C15 CaAl2 | DFT-r2SCAN | theoretical density 2.46 g cm⁻³ | decomposition energy (negative if stable) -31 meV atom⁻¹ | cohesion energy 3.45 eV per atom | N(EF) 0.41 per eV per atom; vs lab value: density = 2.405 g/cm³ (X-ray density)
demicheleite-(Br) (BiSBr) in Pnma | r2SCAN+rVV10 | V/N 27 Å³/atom; vs lab value: volume = 26.00 Å³/atom (diffraction)
TaO2(ClO2) in P321, trigonal | DFT-r2SCAN | optical dielectric constant 3.65
FeRhIr4 in C2/m, monoclinic | DFT-r2SCAN | theoretical density 18.57 g cm⁻³ | decomposition energy (negative if stable) 31 meV atom⁻¹ | cohesion energy 6.49 eV per atom | N(EF) 0.87 per eV per atom